Simulation summary

Sc2BiO2 in I4/mmm
functional: HSE
near-Fermi-level density of states (DOS, window half-width ≈ 0.4 eV): 0.102 states/eV per atom

HfZrC2 in No. 123
functional: GGA-PBEsol
near-Fermi-level density of states (DOS, window half-width ≈ 0.4 eV): 0.152 states/eV per atom
G_VRH: 181.2 GPa
VRH Young's modulus: 436.3 GPa
highest Γ-point phonon frequency of the simulation cell: 565.8 cm-1
energy of mixing ΔE_mix (reference states: ZrC and HfC, both in space group Fm-3m): 4.549 meV/atom
Poisson's ratio (Voigt–Reuss–Hill average): 0.204

CuAlSeS in No. 8
functional: r²SCAN
near-Fermi-level density of states (DOS, window half-width ≈ 0.4 eV): 0.097 states/eV per atom
highest Γ-point phonon frequency of the simulation cell: 502.6 cm-1
energy of mixing ΔE_mix (reference states: CuAlSe2 and CuAlS2, both in space group P3m1): 14.72 meV/atom

HfTiB4 in P6/mmm, 2 + 2 superlattice
functional: HSEsol+SOC
remark: doubtful: the average over energy may be far from the value at the Fermi level itself, and can even change the other way
near-Fermi-level density of states (DOS, window half-width ≈ 0.4 eV): 0.090 states/eV per atom

Hf2ZrTi6CN2 in No. 8
functional: HSE03
near-Fermi-level density of states (DOS, window half-width ≈ 0.4 eV): 0.495 states/eV per atom
energy of mixing ΔE_mix (reference states: Zr3Ti6CN2 and Hf3Ti6CN2, both in space group C2/m): 1.037 meV/atom

Zr3TiV2C6 in No. 156
functional: r²SCAN
near-Fermi-level density of states (DOS, window half-width ≈ 0.4 eV): 0.324 states/eV per atom

Si4Ge2SnC in No. 8
functional: r²SCAN
near-Fermi-level density of states (DOS, window half-width ≈ 0.4 eV): 0.152 states/eV per atom
highest Γ-point phonon frequency of the simulation cell: 761.0 cm-1
energy of mixing ΔE_mix (reference states: Si2GeSn and Si2GeC, both in space group Cm): 161.4 meV/atom

La3HfSc2Ga6 in No. 65
functional: WC
near-Fermi-level density of states (DOS, window half-width ≈ 0.4 eV): 0.696 states/eV per atom

Y2Ag2Te in No. 38
functional: AM05
near-Fermi-level density of states (DOS, window half-width ≈ 0.4 eV): 0.864 states/eV per atom

Sn5GeSi2C2 in Cm
functional: LAK
near-Fermi-level density of states (DOS, window half-width ≈ 0.4 eV): 0.059 states/eV per atom

SnTiPtSe6 in No. 146
functional: DFT-LDA
remark: doubtful: it relaxed to a cell whose proportions differ from the given one's by over 8%
near-Fermi-level density of states (DOS, window half-width ≈ 0.4 eV): 0.427 states/eV per atom

TaW2Mo in Immm
functional: HSE
near-Fermi-level density of states (DOS, window half-width ≈ 0.4 eV): 0.344 states/eV per atom

CaGeIn4S8 in No. 160
functional: AM05
near-Fermi-level density of states (DOS, window half-width ≈ 0.4 eV): 0.137 states/eV per atom

Hf3Al2B4 in No. 155
functional: r²SCAN
near-Fermi-level density of states (DOS, window half-width ≈ 0.4 eV): 0.127 states/eV per atom
highest Γ-point phonon frequency of the simulation cell: 748.0 cm-1

PtPd3Mn4 in No. 139, uniaxially strained by -1.2% along [100]
functional: r²SCAN
near-Fermi-level density of states (DOS, window half-width ≈ 0.4 eV): 0.336 states/eV per atom
highest Γ-point phonon frequency of the simulation cell: 235.7 cm-1
largest local magnetic moment (spin contribution): 4.199 μ_B
E_strain: 0.962 meV/atom
tension-positive uniaxial stress: -1.641 GPa

Nb3CuAg in No. 107
functional: GGA-PBEsol
remark: doubtful: it relaxed to a cell whose proportions differ from the given one's by over 8%
near-Fermi-level density of states (DOS, window half-width ≈ 0.4 eV): 0.617 states/eV per atom
highest Γ-point phonon frequency of the simulation cell: 250.6 cm-1
energy of mixing ΔE_mix (reference states: Nb3Cu2 and Nb3Ag2, both in space group I4/mmm): 9.225 meV/atom

LuScCu4O8 in I-4
functional: HISS
near-Fermi-level density of states (DOS, window half-width ≈ 0.4 eV): 0.123 states/eV per atom
spin polarization around the Fermi energy: 100 %
largest local magnetic moment (spin contribution): 0.522 μ_B
energy of mixing ΔE_mix (reference states: ScCu2O4 and LuCu2O4, both in space group I41/a): 2.143 meV/atom

A15 Mo3Al in Pm-3n
functional: GGA-PBEsol
near-Fermi-level density of states (DOS, window half-width ≈ 0.4 eV): 0.429 states/eV per atom
G_VRH: 131.0 GPa
VRH Young's modulus: 332.6 GPa
C11: 460.8 GPa
C12: 129.9 GPa
C44: 112.0 GPa

Zr2Zn2AlIn3 in Fmmm
functional: GGA-PBEsol
near-Fermi-level density of states (DOS, window half-width ≈ 0.4 eV): 0.275 states/eV per atom
G_VRH: 64.64 GPa
VRH Young's modulus: 159.9 GPa
highest Γ-point phonon frequency of the simulation cell: 285.8 cm-1
energy of mixing ΔE_mix (reference states: ZrZnAl2 and ZrZnIn2, both in space group P4/mmm): 20.26 meV/atom
Poisson's ratio (Voigt–Reuss–Hill average): 0.237

ZrWSn2S8 in No. 12
functional: AM05
near-Fermi-level density of states (DOS, window half-width ≈ 0.4 eV): 0.385 states/eV per atom

Zr4AgGa in No. 97
functional: r²SCAN+SOC
near-Fermi-level density of states (DOS, window half-width ≈ 0.4 eV): 1.081 states/eV per atom

Ta2TiFe3Co3Si3 in No. 44
functional: r²SCAN
near-Fermi-level density of states (DOS, window half-width ≈ 0.4 eV): 0.349 states/eV per atom
spin polarization around the Fermi energy: 80.79 %
highest Γ-point phonon frequency of the simulation cell: 351.1 cm-1
largest local magnetic moment (spin contribution): 1.058 μ_B
energy of mixing ΔE_mix (reference states: TiFeCoSi and TaFeCoSi, both in space group F-43m): 3.104 meV/atom

YLu3Zr2P6 in No. 38, (010) biaxial strain, ε = -1.5%
functional: HSE
near-Fermi-level density of states (DOS, window half-width ≈ 0.4 eV): 0.212 states/eV per atom
E_strain: 8.663 meV/atom
average in-plane stress (tensile positive): -4.787 GPa

BaMg3La2 in No. 123
functional: MS0
near-Fermi-level density of states (DOS, window half-width ≈ 0.4 eV): 0.931 states/eV per atom

Cr2Ru3Ir3 in No. 69
functional: TASK
remark: doubtful
near-Fermi-level density of states (DOS, window half-width ≈ 0.4 eV): 0.815 states/eV per atom
spin polarization around the Fermi energy: 14.12 %
largest local magnetic moment (spin contribution): 3.231 μ_B

Ca5NbO6 in No. 12
functional: optB86b-vdW
near-Fermi-level density of states (DOS, window half-width ≈ 0.4 eV): 0.482 states/eV per atom

L12-ordered Ni3Co
functional: HSE12
near-Fermi-level density of states (DOS, window half-width ≈ 0.4 eV): 0.374 states/eV per atom
spin polarization around the Fermi energy: -43.15 %
largest local magnetic moment (spin contribution): 2.208 μ_B
measured: Ni3Co (Fm-3m): ordered moment 1.9 μB (for Co, neutron diffraction)

Si5C in No. 187, uniaxial ε_[1-100] = -3%, ε_⊥ = 0
functional: MVS
near-Fermi-level density of states (DOS, window half-width ≈ 0.4 eV): 0.101 states/eV per atom

SrAu2Zn2 in No. 69
functional: BEEF-vdW
near-Fermi-level density of states (DOS, window half-width ≈ 0.4 eV): 0.430 states/eV per atom

NbVF6 in I4/mmm, +1% uniaxial strain along [110], other dimensions held
functional: DFT-LDA
near-Fermi-level density of states (DOS, window half-width ≈ 0.4 eV): 0.558 states/eV per atom
largest local magnetic moment (spin contribution): 2.224 μ_B

HfSi5C4Ge2 in P3m1
functional: LAK
near-Fermi-level density of states (DOS, window half-width ≈ 0.4 eV): 0.183 states/eV per atom

Fe3Sn in No. 71
functional: MVS
near-Fermi-level density of states (DOS, window half-width ≈ 0.4 eV): 0.761 states/eV per atom
spin polarization around the Fermi energy: -58.77 %
largest local magnetic moment (spin contribution): 2.822 μ_B
measured: Fe3Sn (P63/mmc): ordered moment 2.27 μB (single crystal, for Fe, 2 K, SQUID saturation magnetisation per Fe)